{"compound": "orthorhombic LaAsTe", "space_group": "No. 62", "system": "+3.6% isotropic strain within the (001) plane", "method": "LAK", "calculated smallest direct gap [eV]": 0.161}
{"compound": "tetragonal PbZrBa2O6", "space_group": "No. 123", "system": "-1.5% strain applied along the [001] axis", "method": "PBEsol", "volume [Å³/atom]": 15}
{"compound": "rhombohedral CrKS2", "space_group": "No. 166", "system": "-3.6% isotropic strain within the (0001) plane", "method": "r2SCAN", "magnetic moment [μB/atom]": 0.8}
{"compound": "TiO2", "space_group": "P3221", "method": "HSEsol", "calculated band gap [eV]": 5.0, "observed": "TiO2 (phase not stated): band gap = 3.05 eV (at T above 800 K)"}
{"compound": "trigonal NbWTaP3", "space_group": "No. 156", "method": "LDA", "density of states within about 0.2 eV of the Fermi level [states/eV per atom]": 0.352}
{"compound": "orthorhombic ordered WS1.5Te0.5", "space_group": "No. 31", "method": "LDA", "hole mass (harmonic mean over directions) [m_e]": 1.520}
{"compound": "AlB2P2Sb", "space_group": "P3m1", "system": "at 10 GPa", "method": "HSE06@PBE", "calculated smallest direct gap [eV]": 1.546}
{"compound": "tetragonal InSe", "space_group": "No. 140", "method": "vdW-DF-C09", "remark": "without LO-TO splitting", "highest zone-center phonon [cm-1]": 227, "observed": "InSe (gamma (layered), R3m): highest zone-centre phonon = 227 cm⁻¹ (Raman)"}